DFT results

compound  space group  system  experimental value  theory  remark  result
Zr3CuAu2Ga3Sn3  P-1  -  -  r²SCAN+SOC  -  density of states N(E) averaged over approximately E_F ± 0.4 eV 0.380 states/eV per atom
SrYZn2Ga2  P-3m1, trigonal  -  -  PET-OMat-S (machine-learned potential)  -  heat of formation -0.51 eV per atom
Hg4S2SeTe  C2/m, monoclinic  -  -  DFT (r2SCAN)  -  heat of formation -0.07 eV per atom
Zn2La2CuAgP4  Cm, monoclinic  -  -  MACE-MPA-0 (machine-learned potential)  -  cell volume per atom 20.3 A^3/atom
HfMo3C2N2  P-3m1, trigonal  at the lattice parameters of NbMo3C2N2  -  DFT (PBEsol)  -  average nearest-neighbor distance 2.162 Å; Hf-site bond length averaged over the 6 nearest neighbours 2.309 Å
Cu2GeSSe2  Imm2, orthorhombic  -  -  optB88-vdW  doubtful: it includes the strain energy of another functional's geometry  heat of formation -0.28 eV per atom
Hf2C  P-31m, trigonal  at the lattice parameters of Nb2C  -  DFT (r2SCAN)  -  calculated band-gap energy 0.00 eV
MgZn2Al3  P2/m  -  -  hybrid DFT (HSE06)  -  cell volume per atom 16.9 A^3/atom
AgGaCl3Br  P1  -2% uniaxial strain along [100]  -  DFT (r2SCAN)  -  cell volume per atom 29.8 A^3/atom
Mg2Zn2SSe3  P3m1, trigonal  -1% uniaxial deformation along [11-20]  -  DFT (r2SCAN)  -  lowest optical phonon frequency at Γ (imaginary shown as negative) 39.86 cm⁻¹; relative permittivity ε_r (electronic contribution, averaged over directions) 5.063; orientationally averaged refractive index in the long-wavelength limit 2.250
BeCdGe2P4  I-4, tetragonal  -  -  DFT (PBEsol)  doubtful  relative permittivity ε_r (electronic contribution, averaged over directions) 12.03; orientationally averaged refractive index in the long-wavelength limit 3.468
Fr2AgBiBr3Cl3  Fmm2, orthorhombic  -  -  GAM  -  relative permittivity ε_r (electronic contribution, averaged over directions) 4.147; orientationally averaged refractive index in the long-wavelength limit 2.037
ScAuO2  R-3m, rhombohedral  -  -  DFT (PBEsol)  -  total (electronic + ionic) dielectric constant 15.0
NaLi3Te2  P-4m2  -  -  MACE-MPA-0 (machine-learned potential)  -  elastic tensor component C44 14.58 GPa; Voigt-Reuss-Hill Poisson ratio ν_VRH 0.214; polycrystalline longitudinal sound velocity 3.584 km s⁻¹; transverse sound velocity v_t of the polycrystalline aggregate 2.161 km s⁻¹; Θ_D (elastic) 240.5 K
Ti2Mo2S5Te3  P3m1, trigonal  +2.25% uniaxial deformation along [1-100]  -  HSE06+D3(BJ)  -  cell volume per atom 19.8 A^3/atom
dimanganese nitride (Mn2N)  P6_3/mmc, hexagonal  under biaxial strain of +2.4% in the (0001) plane  -  HSE12s  -  lowest optical phonon frequency at Γ (imaginary shown as negative) 116.6 cm⁻¹
CdZn3O4  P-4m2, tetragonal  -  -  AK13  -  reciprocal of the direction-averaged inverse hole effective mass 0.669 m_0
chalcopyrite CuGaTe2  I-42d  +1.5% uniaxial strain along [110]  unstrained CuGaTe2 (I-42d): band gap = 1.24 eV (at about 300 K)  hybrid DFT (HSE06)  -  calculated minimum direct energy gap 1.284 eV; E_strained − E_unstrained 1.344 meV/atom; uniaxial stress (tension positive) 1.033 GPa
tetragonal SRO  I4/mcm, tetragonal  under biaxial strain of +1% in the (110) plane  unstrained SrRuO3 (Pnma): volume = 12.08 Å³/atom (diffraction)  PET-OMat-S (machine-learned potential)  -  cell volume per atom 12.6 A^3/atom
CdMg4SSe4  I-4m2, tetragonal  -  -  DFT (PBEsol)  -  cell volume per atom 25.8 A^3/atom
Ni2AuZn3  P4/mmm, tetragonal  -  -  HISS  without LO-TO splitting  highest phonon wavenumber at q = 0 (without LO–TO splitting) 243 cm⁻¹
W2GaP  P4mm, tetragonal  at the lattice parameters of W2SiP  -  SOGGA11  -  calculated band-gap energy 0.00 eV
Cu5Ag  P-6m2, hexagonal  -  -  vdW-DF-cx  -  cell volume per atom 12.5 A^3/atom
SnSi9  I-4, tetragonal  -  -  PET-OMAD-S (machine-learned potential)  -  cell volume per atom 21.2 A^3/atom